PET-OMAD-S (machine-learned potential) gives CaF2-type CoSi₂ (-1.5% (111) biaxial strain) (remark: without LO-TO splitting) a top zone-centre optical mode of 353 cm-1.
PET-MAD-S 1.6 (machine-learned potential) predicts that AlNi (C2/m, No. 12) (-1% (010) biaxial strain) has a V/N of 12.1 A^3/atom. In the lab, unstrained AlNi (Pm-3m) shows a volume of 11.96 Å³/atom (diffraction).
GW (G₀W₀@PBEsol) gives Ga3PAs2 (P3m1) (+1.5% biaxial strain in the (0001) plane, other dimensions held) a theoretical band gap of 0.92 eV.
rSCAN gives orthorhombic GeSe (+0.75% axial strain in the [001] direction) an electron effective mass of 0.25 m0.